Simulation summary

formula	space group	case	method	remark	result	measured
Zn3Cd2S3Se2	Imm2	biaxially strained by +3% in the (010) plane, cell otherwise fixed	DFT-PBEsol	doubtful	static permittivity 11	-
cassiterite (SnO2)	-	-	HISS	-	volume 12 Å³/atom	volume = 11.92 Å³/atom (diffraction)